Ag6Ti2HfMg3 (Cmmm) was studied in HISS, where its calculated band-gap energy equals 0.0 eV.
In experiments on C20H14N2S6 (P21/c) at ambient pressure, the volume is 12.11 Å³/atom (271 K, diffraction). Within r²SCAN+D3(BJ)-ATM, C20H14N2S6 (P21/c) (at 1.5 GPa) is found to have a V/N of 11 Å³ per atom.